Computed values

With HSE, we obtain for Sc6Li2CdGa3 in Immm, No. 71 a calculated band-gap energy of 0.00 eV.
With EAM (force field), we obtain for TaNiCu in P-6m2 (remark: without LO-TO splitting) a highest Γ-point phonon frequency of 266 cm^-1.
With HSE, we obtain for In3Sc2Au2Zn in P-4m2, No. 115 a calculated band-gap energy of 0.00 eV.
Calculations on Nb2CN in Pmma with PBEsol+DMFT yield a long-time d-shell moment in the paramagnet (maximum over sites) of 0.101 μ_B, a maximum instantaneous local moment of a d shell of 1.639 μ_B and a quasiparticle mass enhancement 1/Z of 1.075.
Calculations on hcp Ni in P63/mmc, No. 194 with WC yield a mean density of states in a window of roughly ±0.2 eV centred on EF of 1.963 states/eV per atom, an average electron speed at the Fermi level of 2.031 10⁵ m/s, a spin polarization near the Fermi level of -82.45 % and a highest spin magnetic moment among all atomic sites of 0.660 μ_B. As measured, Ni (fcc, Fm-3m) has an ordered moment of 0.6 μB (for Ni, 0 K, neutron diffraction).
With GGA-PBEsol, we obtain for Zr2Ti2GeSi in P4mm, No. 99 (+1% equibiaxial strain in (001)) a cell volume per atom of 17.6 A^3/atom.
Calculations on Ba3GeO5 in P-43m with TM yield an average electron effective mass of 0.41 m0.
Calculations on BaO in P63/mmc, No. 194 with HSE (remark: without LO-TO splitting) yield a highest Γ-point phonon frequency of 251 cm^-1. Experiment gives BaO (Fm-3m) a highest zone-centre phonon of 146 cm⁻¹ (infrared TO mode).
Calculations on ZrSnPt3Se10 in P3m1, No. 156 (external pressure of 1.5 GPa) with LDA yield a cell volume per atom of 20.8 A^3/atom.
Calculations on Pb2Sn2HgSe5 in Cm, No. 8 with r2SCANh yield a calculated smallest direct gap of 1.057 eV.
With GGA-PBEsol, we obtain for MgScIrNi in F-43m a mean density of states in a window of roughly ±0.2 eV centred on EF of 0.366 states/eV per atom, an average electron speed at the Fermi level of 4.088 10⁵ m/s, a Hill shear modulus of 49.02 GPa, a VRH Young's modulus of 131.5 GPa, an elastic stiffness constant C11 of 169.0 GPa and an elastic stiffness constant C12 of 122.2 GPa.
With AM05, we obtain for Ga2BP3 in I-4m2, No. 119 (in the unit cell of Al2BP3) a calculated band-gap energy of 0.66 eV.
Calculations on Li4CaN2 in I41/amd, No. 141 with PET-OMAD-S (machine-learned potential) yield a cell volume per atom of 12.6 A^3/atom.
Calculations on CuIn in P63/mmc (-1.5% uniaxial strain along [1-100]) with r²SCAN (remark: doubtful: the k-mesh, or the interpolation on it, may be too coarse) yield a c-axis lattice parameter of 4.932 Å and a d_min(Cu–first shell) of 2.466 Å.
With r²SCAN, we obtain for Na2Pt2P2SO7 in Cm, No. 8 a mean electronic dielectric constant ε∞ of 3.368 and an orientationally averaged refractive index in the long-wavelength limit of 1.835.
With LDA, we obtain for In2AsAlSb4 in Pm, No. 6 a wavenumber of the lowest-lying optical phonon at the Brillouin zone centre (negative if imaginary) of 28.69 cm^-1.